Simulation summary

MnP-type palladium monogermanide in Pnma, orthorhombic by rVV10 => volume 17 Å³ per atom [experimental value: volume 15.75 Å³/atom (diffraction)]
C15 GdPt2 by r2SCANh => volume 19 Å³ per atom [experimental value: volume 18.54 Å³/atom (diffraction)]
KGaSnSe4 in I222, orthorhombic by HSEsol => volume 31 Å³ per atom
LaFe4Sb12 in Im-3, cubic by DFT (PBEsol) => volume 22 Å³ per atom
double perovskite barium zinc tungstate by HSE06 hybrid DFT => volume 13 Å³ per atom [experimental value: volume 13.37 Å³/atom (diffraction)]
Li2SiO3 (lithium metasilicate) in Cmc2_1, orthorhombic by revPBE => volume 10 Å³ per atom [experimental value: volume 9.83 Å³/atom (298 K, diffraction)]
Tl2O in R-3m by AM05 => volume 23 Å³ per atom [experimental value: volume 22.51 Å³/atom (diffraction)]
K3SbS4 (potassium thioantimonate) in Cmc2_1, orthorhombic by LAK => volume 29 Å³ per atom [experimental value: volume 29.12 Å³/atom (diffraction)]
GdB6 (gadolinium hexaboride) in Pm-3m, cubic by DFT (PBE) => volume 10 Å³ per atom [experimental value: volume 9.93 Å³/atom (diffraction)]
CsCl-type YAu by vdW-DF2 => volume 25 Å³ per atom [experimental value: volume 22.54 Å³/atom (diffraction)]
α-copper(I) azide by r2SCAN+D4 => volume 12 Å³ per atom
B1 barium telluride by BLYP => volume 47 Å³ per atom [experimental value: volume 42.62 Å³/atom (diffraction)]
HoRh in Pm-3m, cubic by DFT (PBEsol) => volume 19 Å³ per atom [experimental value: volume 19.44 Å³/atom (diffraction)]
cubic gallium antimonide by vdW-DF-cx => volume 29 Å³ per atom
Hg3AsS4Br in P6_3mc, hexagonal by DFT-LDA => volume 23 Å³ per atom
wurtzite beryllium oxide in P6_3mc, hexagonal by DFT (PBEsol) => volume 7 Å³ per atom [experimental value: volume 6.90 Å³/atom (diffraction)]
Nowotny–Juza lithium zinc nitride by rev-vdW-DF2 => volume 10 Å³ per atom [experimental value: volume 9.67 Å³/atom (diffraction)]
Cs2ZnGe3Te8 in P2_12_12_1, orthorhombic by LAK => volume 40 Å³ per atom [experimental value: volume 35.86 Å³/atom (293 K, diffraction)]
WCl6 in R-3 by r2SCAN meta-GGA => volume 28 Å³ per atom [experimental value: volume 25.50 Å³/atom (diffraction)]
TlAsS2 in P21/c by vdW-DF2 => volume 31 Å³ per atom [experimental value: volume 25.65 Å³/atom (diffraction)]
Bi2MnTe4 (manganese bismuth telluride) in R-3m, rhombohedral by HSEsol => volume 31 Å³ per atom [experimental value: volume 31.69 Å³/atom (diffraction)]
Ce3Pd3Bi4 in I-43d by AM05 => volume 24 Å³ per atom
BaPd(IO3)4 in P1, triclinic by HSEsol => volume 16 Å³ per atom [experimental value: volume 16.60 Å³/atom (293 K, diffraction)]
zinc-blende BeS in F-43m by r2SCAN meta-GGA => volume 14 Å³ per atom
TlHgCl3 in Pnma, orthorhombic by DFT (PBEsol) => volume 27 Å³ per atom
rhombohedral potassium iodate by PBE0 => volume 18 Å³ per atom [experimental value: KIO3 (P1): volume 17.76 Å³/atom (diffraction)]
C14 TiMn2 by AM05 => volume 12 Å³ per atom [experimental value: volume 13.27 Å³/atom (diffraction)]
UB4 (uranium tetraboride) in P4/mbm, tetragonal by r2SCAN-L => volume 10 Å³ per atom [experimental value: volume 9.97 Å³/atom (diffraction)]
calomel (mercurous chloride) by r2SCAN+D4 => volume 27 Å³ per atom [experimental value: volume 27.35 Å³/atom (diffraction)]
Heusler Ni2TiSn by MACE-MPA-0 (a learned potential that was trained on PBE), at its own relaxed structure and not DFT's => volume 14 Å³ per atom [experimental value: volume 14.11 Å³/atom (diffraction)]
Dy4GaSbS9 in Aea2, orthorhombic by revPBE+D3 => volume 21 Å³ per atom [experimental value: volume 21.73 Å³/atom (293 K, diffraction)]
Pb (lead) in Fm-3m, cubic by vdW-DF3-opt2 => volume 31 Å³ per atom [experimental value: volume 30.32 Å³/atom (diffraction)]